DFT results

MgZnO2 (P4/mmm), -0.75% biaxial strain in the (100) plane by rigid-ion Morse (force field) → V/N 9 A^3/atom
Bi2Sb2P3Cl3 (Cm) by PBEsol → V/N 28 A^3/atom
CuBiSCl2 (Cmcm) by PET-OMat-S+D3(BJ) (machine-learned potential) → V/N 21 A^3/atom [experiment: volume = 21.81 Å³/atom (diffraction)]
Fe2PtCo9 (P4/mmm) by MACE-MPA-0 (machine-learned potential) → V/N 12 A^3/atom
Sn3Si3N8 (Pm), +2.4% biaxial strain in the (010) plane by PBEsol → V/N 14 A^3/atom
ZnCdSn2O6 (R3), +2.4% strain applied along the [0001] axis by LDA → V/N 12 A^3/atom
ZnCdV2O7 (C2/m), ordered C2 structure with 67% unlike-atom pairs by PBEsol → V/N 13 A^3/atom
cubic PbTiO3 (Pm-3m) by vdW-DF-C09 → V/N 12 A^3/atom [experiment: PbTiO3 (P4mm): volume = 12.67 Å³/atom (158 K, diffraction)]
HfSiO4 (Cmmm) by r2SCAN → V/N 10 A^3/atom [experiment: HfSiO4 (I41/amd): volume = 10.73 Å³/atom (diffraction)]
NaAg3I4 (P-43m) by PBE → V/N 38 A^3/atom
Ge2Sn (P3m1) by r2SCAN → V/N 27 A^3/atom
OsAl2 (I4/mmm), +0.8% biaxial strain in the (001) plane by r2SCAN → V/N 14 A^3/atom
Hf2ZrSe6 (P-31m), at 3 GPa by PET-MAD-S 1.6+D3(BJ) (machine-learned potential) → V/N 23 A^3/atom
Na2SrSiS4 (I-42m) by PBEsol → V/N 23 A^3/atom
HgS (P3121), at 2 GPa by SevenNet-0 (machine-learned potential) → V/N 22 A^3/atom [experiment: HgS (P3221) at ambient pressure: volume = 23.55 Å³/atom (diffraction)]
η-Fe5Si3, (0001) in-plane biaxial strain of -3.6% by PET-OMat-S (machine-learned potential) → V/N 11 A^3/atom [experiment: unstrained Fe5Si3 (P63/mcm): volume = 11.58 Å³/atom (diffraction)]
Ba3ZrTi2O9 (P4/mmm), (001) in-plane biaxial strain of -3.6% by PET-OMAD-S (machine-learned potential) → V/N 13 A^3/atom
Co2PdPtCu4 (P4mm) by CHGNet 0.3.0 (machine-learned potential) → V/N 13 A^3/atom
Ga3Al3As5Sb (Cm), (001) in-plane biaxial strain of -1% by MACE-MPA-0+D3(BJ) (machine-learned potential) → V/N 23 A^3/atom
YSc2AlN4 (C2), +1.5% biaxial strain in the (100) plane by PBEsol → V/N 12 A^3/atom
WSi2 (P6/mmm) by PBE → V/N 14 A^3/atom [experiment: WSi2 (I4/mmm): volume = 13.48 Å³/atom (diffraction)]
rock-salt VN (Fm-3m) by LAK → V/N 9 A^3/atom [experiment: volume = 8.79 Å³/atom (diffraction)]
In3PAs2 (P3m1) by PET-OMAD-S (machine-learned potential) → V/N 27 A^3/atom
L10 FePt (P4/mmm), (001) in-plane biaxial strain of +1.6% by SevenNet-0 (machine-learned potential) → V/N 14 A^3/atom [experiment: unstrained FePt (P4/mmm): volume = 13.70 Å³/atom (diffraction)]
Sc4HfZrO10 (Amm2), (001) in-plane biaxial strain of -0.5% by PBEsol → V/N 13 A^3/atom
zinc-blende ZnS (F-43m), +0.8% strain applied along the [111] axis by PET-OMat-S (machine-learned potential) → V/N 20 A^3/atom [experiment: unstrained ZnS (F-43m): volume = 19.09 Å³/atom (diffraction)]
Zr3Ge2SiN8 (Pm) by PBEsol → V/N 14 A^3/atom
TlCu3HfSe4 (P-43m) by MACE-MPA-0 (machine-learned potential) → V/N 27 A^3/atom
MoWS4 (P21/c), at 5 GPa by r2SCAN (remark: doubtful) → V/N 17 A^3/atom
W3MoS8 (P-6m2), +2.4% uniaxial strain along [0001] by PBE+D3(BJ) → V/N 18 A^3/atom
SiO2 (P1), +2% biaxial strain in the (001) plane by non-SCC DFTB (tight binding) → V/N 16 A^3/atom [experiment: unstrained SiO2 (P1): volume = 14.74 Å³/atom (diffraction)]
Al4Ga3Sb5As2 (R3m) by PET-OMat-S (machine-learned potential) → V/N 28 A^3/atom